| crystal | space group | case | theory | remark | result | lab value |
|---|---|---|---|---|---|---|
| InGa2Al5As8 | Cm, No. 8 | - | r2SCAN+D3(BJ)-ATM | - | theoretical widest gap near the Fermi level 1.459 eV; theoretical gap between filled and empty levels 1.459 eV | - |
| Ga6TeSe5 | P3m1 | - | HSE06+D3(BJ) | - | theoretical widest gap near the Fermi level 1.502 eV; theoretical gap between filled and empty levels 1.502 eV | - |
| V4HfTiO10 | Amm2, No. 38 | - | B1WC | - | theoretical widest gap near the Fermi level 1.612 eV; theoretical gap between filled and empty levels 1.612 eV; largest spin moment on one atom 1.839 μB | - |
| LaYO3 | R-3 | Zr substituting for Y, 1 in 6 | HSE06 | - | theoretical widest gap near the Fermi level 4.890 eV; theoretical gap between filled and empty levels 0.126 eV; net spin moment of the cell 1 μB; largest spin moment on one atom 0.135 μB | - |
| SiO2 | P6322, No. 182 | - | GW (G₀W₀@r2SCAN) | - | theoretical widest gap near the Fermi level 8.669 eV; theoretical gap between filled and empty levels 8.669 eV | SiO2 (quartz, P3121): band gap = 9.0 eV (approximate) |
| hexagonal Mg3BN3 | - | substitutional Ge on the Mg site (4-fold site), 1 in 24 | DSH | - | theoretical widest gap near the Fermi level 2.020 eV; theoretical gap between filled and empty levels 2.020 eV | - |
| n = 2 Ruddlesden–Popper Sr3Ti2O7 | - | - | HSE06 | - | theoretical widest gap near the Fermi level 3.415 eV; theoretical gap between filled and empty levels 3.415 eV | band gap = 3.2 eV (layered perovskite) |
| PdO2F2 | P-1 | - | rVV10 | - | theoretical widest gap near the Fermi level 0.879 eV; theoretical gap between filled and empty levels 0.879 eV | - |
| NaAlP2S6 | Fdd2, No. 43 | substitutional Br on the S site (site 2 of 3), 1 in 24 | HSE06 | - | theoretical widest gap near the Fermi level 1.346 eV; theoretical gap between filled and empty levels 1.346 eV; net spin moment of the cell 1 μB; largest spin moment on one atom 0.230 μB | - |
| kesterite-type Cu2ZnGeS4 | - | substitutional Ti on the Zn site, 1 in 4 | HSE06 | doubtful | theoretical widest gap near the Fermi level 0.896 eV | undoped Cu2ZnGeS4 (I-4): band gap = 2.25 eV (single crystal, spectroscopic ellipsometry at room temperature) |
| rhombohedral LiNbO3 | R3c, No. 161 | substitutional Te on the Nb site, 25% Te | PBEsol | - | theoretical widest gap near the Fermi level 1.945 eV; theoretical gap between filled and empty levels 0.000 eV | undoped LiNbO3 (trigonal, R3c): band gap = 4.2 eV (single crystal) |
| MgTe | P42/mnm, No. 136 | - | PBEsol | - | theoretical widest gap near the Fermi level 2.341 eV; theoretical gap between filled and empty levels 2.341 eV | MgTe (F-43m): band gap = 3.6 eV |
| Ca14Mg4SN11 | P1 | - | HSE06 | - | theoretical widest gap near the Fermi level 1.145 eV; theoretical gap between filled and empty levels 0.573 eV; largest spin moment on one atom 0.046 μB | - |
| anatase TiO2 | - | - | HISS | - | theoretical widest gap near the Fermi level 4.534 eV; theoretical gap between filled and empty levels 4.534 eV | band gap = 3.2 eV (anatase, bulk value) |
| ScAlN2 | P4mm, No. 99 | neutral Al-on-Sc antisite defect (site 1 of 3), 48-atom cell | BLYP | - | theoretical widest gap near the Fermi level 0.428 eV; theoretical gap between filled and empty levels 0.428 eV | - |
| FeSi2 | Cmce | - | BEEF-vdW | - | theoretical widest gap near the Fermi level 0.665 eV; theoretical gap between filled and empty levels 0.665 eV | band gap = 0.85 eV (β, direct) |